DFT results

Within HSE06, tetragonal strontium chromium tantalum oxide Sr$_{2}$CrTaO$_{6}$ (No. 87) (remark: not the ground state) is found to have a net moment of 0.30 μB per atom.
tetragonal CsKRb$_{2}$Li$_{4}$Te$_{4}$ (No. 107) was studied in r2SCAN+D4, where its energy of formation equals -1.24 eV per atom.
Within GFN1-xTB (tight binding), orthorhombic tin germanide SnGe$_{4}$ (No. 74) is found to have a bulk modulus of 68 GPa.
rhombohedral AlSiP (No. 160) was studied in r2SCAN, where its lowest optical phonon at the zone centre (negative if imaginary) equals 98.82 cm⁻¹, its mean lattice thermal conductivity at 300 K equals 86.56 W/(m K), its lattice thermal conductivity across the c axis at 300 K equals 93.25 W/(m K), its lattice thermal conductivity along the c axis at 300 K equals 73.18 W/(m K) and its mean lattice thermal conductivity at 300 K with a single isotope of each element equals 88.03 W/(m K).
Ca2AuO2Cl (R-3m) was studied in r2SCAN, where its density equals 5.015 g/cm³, its mean distance to the nearest neighbour equals 2.257 Å, its lattice constant a equals 3.771 Å, its lattice constant c equals 27.79 Å and its mean distance from the Cl site to its 18 nearest neighbours equals 3.386 Å.
tetragonal Al$_{4}$P$_{3}$As (No. 121) was studied in DD-r2SCANH, where its calculated band gap equals 2.29 eV.
rhombohedral NaYSSe (No. 160) was studied in r2SCAN, where its lattice constant a equals 4.049 Å, its lattice constant c equals 20.30 Å, its density equals 3.853 g/cm³ and its mean distance to the nearest neighbour equals 2.832 Å.
Within HSE06, orthorhombic SiGa (No. 38) is found to have an energy of formation of 0.28 eV per atom.
CN2Nb2W (Amm2) was studied in PET-OMat-S (machine-learned potential), where its energy of formation equals -0.63 eV per atom.
Within r2SCAN, cubic YTiInGa intermetallic (No. 216) (remark: not the ground state) is found to have a density of states within about 0.2 eV of the Fermi level of 0.626 states/eV per atom, a mean Fermi velocity of 4.369 10⁵ m/s, a spin polarisation near the Fermi level of 31.66 % and a largest spin moment on one atom of 1.510 μB.
Within r2SCAN, monoclinic Ag$_{2}$SiS$_{3}$ (No. 9) (-3% uniaxial deformation along [010], cell otherwise fixed) is found to have a mean distance to the nearest neighbour of 2.227 Å, a shortest distance from Ag to its first shell of neighbours of 2.478 Å and a longest distance from Ag to its first shell of neighbours of 2.614 Å.
Within PBEsol, cubic beryllium mercury telluride Be$_{3}$HgTe$_{4}$ (No. 215) (+1.5% (110) biaxial strain) (remark: doubtful) is found to have a mean electronic relative permittivity of 9.329 and a long-wavelength refractive index (mean over directions) of 3.054.
Within RS-DDH, rhombohedral Ag$_{3}$AsO$_{4}$ (No. 161) is found to have a calculated smallest direct gap of 1.955 eV. In experiments on Ag3AsO4 (P-43n), the band gap is 1.55 eV (powder, diffuse reflectance).
Within TASK, orthorhombic strontium bismuth oxide Sr$_{2}$Bi$_{2}$O$_{7}$ (No. 74) (-0.5% (010) biaxial strain) is found to have a calculated band gap of 1.39 eV.
Within r2SCAN, monoclinic strontium calcium oxide SrCa$_{5}$O$_{6}$ (No. 12) (-1% (001) biaxial strain) (remark: without LO-TO splitting) is found to have a top optical phonon of 488 cm⁻¹.
Within r2SCAN, tetragonal hafnium niobium antimonide Hf$_{2}$NbSb (No. 123) is found to have a resistivity times mean free path, ρλ (in the basal plane) of 16.11 10⁻¹⁶ Ω m² and a resistivity times mean free path, ρλ (along c) of 11.88 10⁻¹⁶ Ω m².